[HSE06] ordered AgIn0.5Ga0.5TeSe (C2): p-type Fermi surface complexity factor calculated with the HSE06 hybrid functional = 0.8, smallest eigenvalue of the HSE06 hole effective mass tensor = 0.48 m0, m_h* in the heaviest direction (HSE06) = 0.74 m0, minimum vertical separation between the two highest valence bands near the VBM (HSE06) = 0.06 eV, assured HSE06 complexity factor for holes = 0.8, assured HSE06 hole DOS effective mass = 0.50 m0
[r2SCAN] LaCo2 (P6/mmm): enthalpy of formation = 0.0 eV atom⁻¹
[HSE06+D3] Hg2ZnTe3 (Cc): enthalpy of formation = -0.3 eV atom⁻¹
[HSE06] MgIn2GeN4 (I-42m): calculated energy band gap = 1.9 eV
[r2SCAN] cadmium orthovanadate (Cd3V2O8) (Pmc21): average volume per atom = 14 Å^3/atom
[HSE06] PrMoO4 (C2/c) (remark: 4f levels left out): calculated energy band gap = 1.4 eV
[r2SCAN] Sc36Co13In5 (C2/m), (010) face (remark: on (010), C next to Sc, H to Co and Sc): dissociative chemisorption energy of CH4 with fragments on neighbouring sites at the r²SCAN level = -1.23 eV
[r2SCAN] Pr3InO (Pm-3m), (111) face: work function φ = 3.4 eV
[HSE06] BaY2CoO5 (Pnma): average volume per atom = 14 Å^3/atom; vs experimental value: volume = 13.78 Å³/atom (diffraction)
[HSE06] RbLuSe2 (R-3m): calculated minimum vertical gap between the valence and conduction bands = 3.61 eV, calculated band gap with SOC = 2.59 eV
[r2SCAN+rVV10] arsenopyrite-type RuSbTe: enthalpy of formation = -0.4 eV atom⁻¹
[r2SCAN] Zr2Se (Pnnm): density ρ = 7.14 g/cm³, energy above the convex hull of competing phases = -14 meV/atom, cohesive energy = 5.69 eV atom⁻¹, density of states at the Fermi energy = 0.60 per eV per atom
[r2SCAN+rVV10] MnAlCl6 (C2), (021) face: surface energy γ = 0.2 J/m2
[G0W0 from r2SCAN] α-aluminium oxyhydroxide: calculated G₀W₀ gap = 9.30 eV
[RPBE] DyCu2Ga2 (I4/mmm), (103) face, slab: large: energy of hydrogen adsorption with the revised Perdew–Burke–Ernzerhof (RPBE) functional = -0.107 eV, ΔE_CO* (RPBE) = -0.66 eV, RPBE adsorption energy of H relative to that of CO = 0.56 eV
[r2SCAN+rVV10] AgCd32Be7Te40 (I-4): enthalpy of formation = -0.5 eV atom⁻¹